Calculated properties

1. orthorhombic Na4LuCrO5 in Cmcm: PBE+U atomic volume 13.9 A^3/atom
2. chalcopyrite-type ZnGeP2: GGA-PBEsol me* 0.35 m₀
3. rutile TiO2 in P42/mnm, +1% uniaxial strain along [001]: GFN1-xTB (tight binding) atomic volume 9.3 A^3/atom [experiment: unstrained TiO2 (P42/mnm): volume = 10.41 Å³/atom (diffraction)]
4. tetragonal Ti4Cu5Ni in P4/mmm: GGA-PBE mean density of states in a window of roughly ±0.2 eV centred on EF 0.900 states/eV per atom, spin polarisation of the electronic states near the Fermi level 8.05 %
5. monoclinic BAl3N4 in Cm: GGA-PBEsol atomic volume 9.3 A^3/atom
6. tetragonal Na3V6N11 in P4bm, +1.2% biaxial strain in the (100) plane: r²SCAN atomic volume 14.1 A^3/atom
7. SnSi5Ge5C in Cm: GGA-PBEsol unit-cell edge length a 12.71 Å, b 3.869 Å, lattice parameter c 10.93 Å, density 4.331 g/cm^3, average nearest-neighbour interatomic distance 2.254 Å, β angle of the conventional unit cell 115.2 °
8. trigonal CdZnO2 in P3m1: AM05 total-energy difference E − E_P4/mmm -106.7 meV/atom